Computed values

(100)-oriented Cs2PtH4 surface in P42/mnm, 9.1-Å-thick slab | vdW-DF3-opt1 (remark: doubtful: it includes the strain energy of another functional's geometry) | surface energy σ 0.25 J/m^2
(010)-oriented ordered Sn0.25Si0.25Ge0.5 surface in Imm2, H-passivated thin film, t = 13.6 Å | DFT-r2SCAN | electron affinity χ 4.13 eV
MgCdZnO3 in P-4m2, neutral Zn vacancy defect, 48-atom supercell, referenced to the pure elements | DFT-r2SCAN | E_form 6.19 eV
Ta4WC2N3 in Cm, neutral N vacancy defect (site 2 of 3), 30-atom supercell, referenced to the pure elements | PET-OMAD-S (machine-learned potential) | E_form 3.81 eV
Nb6Mo5Al in C2/m, Zr-for-Nb substitution (next to 2 Al, 6 Mo and 6 Nb), on 1 of 12 sublattice sites | DFT-PBEsol | density of states within about 0.4 eV of the Fermi energy 0.672 states/eV per atom
Sr2CoB2O6 in C2/m, La-for-Sr substitution, on 1 of 6 sublattice sites | HISS (remark: not the ground state; doubtful) | calculated widest band gap in the vicinity of the Fermi level 2.983 eV [observed: undoped Sr2CoB2O6 (C2/m): band gap 3.5 eV (powder, UV-vis diffuse reflectance)]
(010)-oriented Pd3Au2Al surface in Cmmm, 6.2-Å-thick slab | DFT-HSE06 | electron work function 4.98 eV
HfNiGe in F-43m | DFT-r2SCAN | average electron effective mass 0.65 m₀
ZnSiP2 in C2 | r2SCAN-L | calculated energy gap 0.98 eV [observed: ZnSiP2 (I-42d): band gap 2.14 eV (124 K, pseudodirect or indirect, weak, E perpendicular to c, possibly defect-related, absorption)]
MnIn2GeO6 in R3, Sb substituting for Mn, 1 in 4 | r2SCAN+rVV10 | substitutional energy 4.34 eV
Ta2WV3C6 in C2/m, neutral Ta antisite on the vanadium site (site 2 of 2), calculated in a cell of 24 atoms | DFT-HSE06 | density of states within about 0.4 eV of the Fermi energy 0.309 states/eV per atom
InAl3N2P2 in Pm | DFT-r2SCAN | lattice parameter a 5.889 Å | b-axis length 3.496 Å | lattice parameter c 6.190 Å
KInW2O8 in P-3m1 | DFT-HSE06 | calculated widest band gap in the vicinity of the Fermi level 6.358 eV | calculated E_LUMO − E_HOMO 6.358 eV
Sr3PtPd8 in C2/m, Ag substituting for Pd (7-fold site), 1 in 24 | DFT-r2SCAN | lattice parameter a 9.473 Å | b-axis length 5.484 Å | lattice parameter c 9.509 Å | ⟨d⟩ from the doped site to its 7 NNs 2.761 Å | volume change per atom 0.563 %
Pb5SnS6 in C2/m, (010) surface, 6.2 Å film | CHGNet 0.3.0 (machine-learned potential) | surface energy σ 0.21 J/m^2
(100)-oriented Ir3Zn surface in I4/mmm, 9.6-Å-thick slab | DFT-r2SCAN | calculated energy gap 0.00 eV